Computed values

When Pb$_{2}$MnO$_{4}$ (space group P-42$_{1}$c) is calculated with rev-vdW-DF2, the volume is 15.2 Å³ per atom. Measurements on Pb2MnO4 (P-421c) find a volume of 14.98 Å³/atom (diffraction).